MoSe₈Ta₂W in P6̄m2 by HSE06+D3(BJ) (remark: doubtful: it includes the strain energy of another functional's geometry) → formation energy -0.8 eV/atom
Cd3PCl3 in Pm by DFT (r2SCAN) → volume 30 Å³/atom [experiment: Cd3PCl3 (P-3m1): volume 25.71 Å³/atom (diffraction)]
GdS₂Tl in R3̄m by hybrid DFT (HSE06) → calculated band gap 2.1 eV
AgMgO₂PS₂ in C2 by DFT-PBEsol → electron effective mass 0.35 m_e